{"formula": "iron nickel selenide (Fe3Ni3Se4)", "sg": "Cm, no. 8", "xc": "PET-OMat-S (machine-learned potential)", "bulk modulus K [GPa]": 81}
{"formula": "SnSSe", "sg": "Cc", "case": "+1.6% uniaxial strain along [010]", "xc": "LDA", "electron band mass [m0]": 0.26}
{"formula": "monoclinic HfO2", "sg": "P2_1/c, no. 14", "case": "+1.2% biaxial strain parallel to (001)", "xc": "PBEsol", "strain energy [meV/atom]": 4.177, "average in-plane stress (tensile positive) [GPa]": 5.118}
{"formula": "titanium tungsten oxide (TiWO5)", "sg": "Pmn2_1, no. 31", "case": "+6.75% [010]/[001] shear strain", "xc": "PBE", "strain energy [meV/atom]": 10.38, "tangential stress [GPa]": 3.611}
{"formula": "gadolinium gallium aluminum oxide (Gd2GaAlO6)", "sg": "Cm, no. 8", "xc": "MACE-MPA-0 (machine-learned potential)", "atomic volume [Å³/atom]": 13.7}
{"formula": "MgTe3", "sg": "P-421m", "case": "-3% biaxial strain in the (001) plane", "xc": "PBEsol", "lowest zone-center optical phonon frequency (negative if imaginary) [cm-1]": 30.34}
{"formula": "Mg2PBr", "sg": "P-6m2", "case": "+4.5% shear strain between [1-100] and [11-20]", "xc": "HSE06@PBE", "computed band gap Eg [eV]": 1.58}
{"formula": "TaNb3C2N2", "sg": "C2/m, no. 12", "xc": "PW91", "D(E) averaged from about 0.2 eV below to about 0.2 eV above EF [states/eV per atom]": 0.351}
{"formula": "AgMgBO3", "sg": "P6_3/mmc, no. 194", "xc": "LDA", "remark": "doubtful: it includes the strain energy of another functional's geometry", "heat of formation [eV/atom]": -2.12}
{"formula": "SiGe", "sg": "P3m1, no. 156", "case": "P = 4 GPa", "xc": "GFN1-xTB (tight binding)", "remark": "without LO-TO splitting", "highest optical phonon frequency at Γ [cm-1]": 476, "lab value": "Si0.5Ge0.5 (diamond-type random alloy, Fd-3m): highest zone-centre phonon = 490 cm⁻¹ (film, 300 K, Raman scattering)"}
{"formula": "Na10EuSn12", "sg": "I-43m", "xc": "PBE+U", "heat of formation [eV/atom]": -0.28}
{"formula": "GeTiO4", "sg": "Cmmm, no. 65", "xc": "r²SCAN0", "computed band gap Eg [eV]": 3.85}
{"formula": "Ba2FeNbO6", "sg": "P4/mmm", "case": "+3.6% uniaxial strain along [001], other dimensions held", "xc": "r2SCAN", "remark": "not the ground state", "computed band gap Eg [eV]": 0.00}
{"formula": "cerium ruthenium silicide (CeRu2Si2)", "sg": "I4/mmm, no. 139", "case": "-1% biaxial strain parallel to (001)", "xc": "PBEsol", "lowest zone-center optical phonon frequency (negative if imaginary) [cm-1]": 118.6}
{"formula": "Li4ZrCO6", "sg": "C2, no. 5", "xc": "PBE0", "computed band gap Eg [eV]": 6.99}
{"formula": "CoCuIr4O8", "sg": "F-43m", "xc": "RPBE", "remark": "doubtful: it includes the strain energy of another functional's geometry", "heat of formation [eV/atom]": -0.30}
{"formula": "full-Heusler LiPd2Ge", "xc": "PBE", "heat of formation [eV/atom]": -0.59}
{"formula": "TiSiO4", "sg": "P21", "case": "on the lattice of GeSiO4", "xc": "r2SCAN", "remark": "doubtful", "electron band mass [m0]": 4.38}
{"formula": "tungsten molybdenum vanadium selenide (WMo2VSe8)", "sg": "P-6m2, no. 187", "case": "+1% biaxial strain parallel to (0001)", "xc": "rVV10", "net magnetic moment μ [μB/atom]": 0.07}
{"formula": "CuCrTiS4", "sg": "Imma", "xc": "PBEsol", "net magnetic moment μ [μB/atom]": 0.41}
{"formula": "intermetallic Co3Au", "sg": "Pm-3m, no. 221", "case": "uniaxial [111] strain of +1.5%", "xc": "optB88-vdW", "net magnetic moment μ [μB/atom]": 1.24}
{"formula": "tantalum tungsten platinum silicide (Ta2WPtSi4)", "sg": "Pm, no. 6", "case": "uniaxial [010] strain of -0.75%", "xc": "PBE", "cell parameter a [Å]": 4.753, "lattice constant b [Å]": 4.150, "c [Å]": 6.232, "mass per unit volume [g cm⁻³]": 11.67, "average nearest-neighbor distance ⟨dNN⟩ [Å]": 2.503, "shortest W–X distance (X in the first shell) [Å]": 2.462}
{"formula": "Be3MgS2Te2", "sg": "R3m, no. 160", "xc": "PBE", "bulk modulus K [GPa]": 61}
{"formula": "La2O3", "sg": "P6/mmm", "case": "+2% biaxial strain in the (0001) plane", "xc": "HSE06@PBE", "computed Eg (direct) [eV]": 3.496, "lab value": "La2O3 (C-form, Ia-3): optical gap = 5.6 eV (film, onset of strong absorption, UV absorption edge)"}